trigonal Al2InSbAs2 (space group P3m1)
functional: TM
mean atomic volume: 26 Å^3/atom

Ta6C5 (space group C2/m)
functional: r2SCAN
electrical resistivity at 300 K: 35 uOhm cm

tetragonal NiCo2FeN (space group P4/mmm), in the FeCo2PdN lattice
functional: r²SCAN+rVV10
density of electronic states g(E) within roughly 0.2 eV on either side of the Fermi level: 0.659 states/eV per atom
spin polarization near the Fermi level: -70.43 %
largest atomic spin magnetic moment: 2.868 Bohr magnetons

tetragonal SnCd3Te4 (space group I-42m)
functional: r2SCAN
mean atomic volume: 38 Å^3/atom

hexagonal Zr2S (space group P63/mmc), +0.75% uniaxial deformation along [0001]
functional: PET-OMAD-S (machine-learned potential)
minimum optical phonon frequency ω_min at the Γ point (imaginary modes negative): 63.93 cm^-1

orthorhombic GaAl2Ag3Sc3Li3 (space group Imm2), -1% (001) biaxial strain
functional: LDA
calculated energy gap: 0.0 eV

orthorhombic Mn2Mg2SiGe (space group Imma)
functional: HSE06
remark: not the ground state
magnetization M: 1.4 μ_B/atom

tetragonal HgCa2NSb (space group P4/mmm)
functional: HSE06
formation energy: -0.6 eV atom⁻¹

orthorhombic CrCuO2 (space group Cmcm), at 1.5 gigapascals
functional: AM05+U
largest atomic spin magnetic moment: 2.939 Bohr magnetons
experiment: CrCuO2 (R-3m) at ambient pressure: ordered moment = 2.8 μB (single crystal, for Cr, 5 K, neutron diffraction)

alpha-TeO2 (space group P41212)
functional: PBEsol
static dielectric constant ε0: 26
experiment: static permittivity = 23.4 (single crystal, 298 K)

Ca2Sn3O8 (space group C2/m), +1% uniaxial strain along [010]
functional: HSE06
calculated energy gap: 4.3 eV

tetragonal CaBa3N2O (space group P4/mmm)
functional: PBEsol
density of electronic states g(E) within roughly 0.2 eV on either side of the Fermi level: 0.817 states/eV per atom